We ran HSE06 hybrid DFT on Y$_{3}$PtIn$_{3}$Sn$_{2}$ (P$\bar{6}$2m, No. 189) and found that its calculated E$_{g}$ is 0.0 eV.

When a (001)-oriented Y$_{2}$SnTe$_{4}$ surface (C2/m, No. 12) (thickness t = 20.3 Å) is calculated with rev-vdW-DF2, the calculated E$_{g}$ is 0.4 eV.

When a (101)-oriented Rb$_{2}$TeAt$_{6}$ surface (I4/m, No. 87) (thickness t = 13.5 Å) is calculated with HSE06 hybrid DFT, the calculated E$_{g}$ is 1.8 eV.

When a (110)-oriented KNaPdSe$_{2}$ surface (Cmc2$_{1}$, No. 36) (thickness t = 3.6 Å) is calculated with HISS, the calculated E$_{g}$ is 1.9 eV.

We ran DFT (PBEsol) on Co$_{7}$Pt$_{3}$ (C2/m, No. 12) and found that its calculated E$_{g}$ is 0.0 eV.

We ran HSE06+D3(BJ) on a nanosheet of TiMo$_{4}$S$_{8}$Se$_{2}$ (Cm, No. 8) (2-layer stack) and found that its calculated E$_{g}$ is 0.0 eV.

When the (001) surface of BaMgAg (Pnma) (9.0 Å film) is calculated with DFT (PBEsol), the calculated E$_{g}$ is 0.0 eV.

When the (11-20) surface of LuPtP (P-6m2) (10.1 Å film) is calculated with HSE06 hybrid DFT, the calculated E$_{g}$ is 0.0 eV.

We ran r2SCAN meta-GGA on GeO$_{2}$ (Pna2$_{1}$, No. 33) and found that its calculated E$_{g}$ is 4.4 eV. As measured, GeO2 (rutile, P42/mnm) has a band gap of 4.68 eV (10 K, optical absorption).

We ran HSE06 hybrid DFT on a (010)-oriented RhCu$_{5}$ surface (C2/m, No. 12) (thickness t = 7.3 Å) and found that its calculated E$_{g}$ is 0.0 eV.

We ran HISS on La$_{2}$Pt$_{3}$NiIn$_{2}$ (P3m1, No. 156) and found that its calculated E$_{g}$ is 0.0 eV.

We ran HSEsol on a (010)-oriented CoIn$_{2}$ surface (Fddd, No. 70) (thickness t = 4.7 Å) and found that its calculated E$_{g}$ is 0.0 eV.